Calculated properties

| Formula | Space group | Case | Method | Remark | Result | experimental value |
|---|---|---|---|---|---|---|
| γ′-gallium selenide | - | at 3 GPa | r2SCAN+D3(BJ) | - | volume 23 Å³ per atom | GaSe (P63/mmc) at ambient pressure: volume 24.13 Å³/atom (diffraction) |
| InNi$_{2}$PdSb | P3m1, trigonal | at 10 GPa | r2SCAN+rVV10 | - | density of states within about 0.2 eV of the Fermi level 0.463 states/eV per atom | - |
| Mg3STe2 | Imm2 | - | Hartree-Fock | - | computed smallest direct gap 8.454 eV | - |
| B$_{2}$CrRe | Amm2, orthorhombic | - | AM05 | - | density of states within about 0.2 eV of the Fermi level 0.610 states/eV per atom; mean Fermi velocity 4.272 10⁵ m/s | - |
| CaLa$_{2}$Zn | P4/mmm, tetragonal | - | DFT-LDA | doubtful: it includes the strain energy of another functional's geometry | energy of formation -0.1 eV per atom | - |
| O$_{4}$Sc$_{3}$Y$_{5}$ | C2, monoclinic | - | HSE | - | energy of formation -2.0 eV per atom | - |
| CrC2 | P6/mmm | - | r²SCAN | not the ground state | density of states within about 0.2 eV of the Fermi level 0.350 states/eV per atom; mean Fermi velocity 4.331 10⁵ m/s; spin polarisation near the Fermi level -24.19 %; largest spin moment on one atom 2.411 μB | - |
| Al$_{2}$BiCuSe$_{2}$ | I-4m2, tetragonal | - | mBJ | - | mean electron mass 0.11 electron masses | - |
| ordered AlP$_{0.5}$Sb$_{0.5}$ | P3m1, trigonal | +1.5% uniaxial deformation along [11-20] | revPBE0 | - | computed band gap 1.5 eV | - |
| Pb$_{3}$S$_{5}$SeSn$_{3}$ | Cm, monoclinic | -1.5% (100) biaxial strain | HSE | - | computed band gap 0.8 eV | - |
| Nb$_{3}$Te$_{2}$ | I4/mmm, tetragonal | -2% (001) biaxial strain | HSE06+D3(BJ) | - | density of states within about 0.2 eV of the Fermi level 0.441 states/eV per atom; energy relative to the unstrained cell 17.43 meV/atom; mean in-plane stress, positive in tension -6.399 GPa | - |
| F$_{6}$MoSr | P312, trigonal | +1.6% (11-20) biaxial strain | GGA-PBEsol | - | net moment 0.2 μB per atom | - |
| AgInLa$_{6}$Zn$_{4}$ | I4/mmm, tetragonal | - | MACE-MPA-0 (machine-learned potential) | - | elastic constant C44 30.44 GPa; Poisson's ratio (Hill average) 0.297; longitudinal speed of sound in a polycrystal 3.322 km/s; transverse speed of sound in a polycrystal 1.786 km/s; elastic Debye temperature 196.2 K | - |
| AsBiPSbY$_{4}$ | P2/m, monoclinic | - | SOGGA | - | density of states within about 0.2 eV of the Fermi level 0.188 states/eV per atom | - |
| AgBrI$_{2}$Sr | C2, monoclinic | - | WC | - | volume 35 Å³ per atom | - |
| CdHfSc$_{4}$ | P4/mmm, tetragonal | - | r²SCAN | - | density 5.572 g/cm³; mean distance to the nearest neighbour 3.133 Å; lattice constant a 3.218 Å; lattice constant c 13.54 Å; mean distance from the Cd site to its 12 nearest neighbours 3.127 Å | - |